Calculated properties

Crystal	Space group	System	experiment	Theory	Remark	Result
Sc₅MnPd₄	P4/mmm	FM spin arrangement	-	r²SCAN	doubtful	maximum spin magnetic moment on a single atom 3.881 μ_B
LiFeO₂ (lithium iron(III) oxide)	I4₁/amd	↑↑↓↓ spin order	LiFeO2 (tetragonal, I41/amd): ordered moment 4.5 μB (for Fe, 77 K)	HSE06	doubtful: the run may have ended in a false, metastable or unconverged electronic or spin state	maximum spin magnetic moment on a single atom 2.891 μ_B
Cm₃CdO₄	R-3m	-	-	HSE06	-	maximum spin magnetic moment on a single atom 6.540 μ_B
IrSeSO8	Cm	-	-	rev-vdW-DF2	-	maximum spin magnetic moment on a single atom 0.572 μ_B
Ba2LaRuO6	P-1	-	ordered moment 1.96 μB (powder, for Ru, neutron diffraction)	LDA	-	maximum spin magnetic moment on a single atom 1.844 μ_B
NaTbS₂	R-3m	-	-	rMS-RPBEl	-	maximum spin magnetic moment on a single atom 5.792 μ_B
FePO₄ (ferric phosphate)	C2	-	FePO4 (Pnma): ordered moment 4.15 μB (for Fe, at 2 K, by neutron diffraction, on a powder)	r²SCAN	-	maximum spin magnetic moment on a single atom 4.047 μ_B
RbCrSe2	R-3m	spins up-down-up-down	-	PBEsol+SOC	-	maximum spin magnetic moment on a single atom 2.877 μ_B; magnitude of the largest atomic orbital magnetic moment 0.002 μ_B; relative energy (ferromagnetic start = 0) 69.81 meV per Cr atom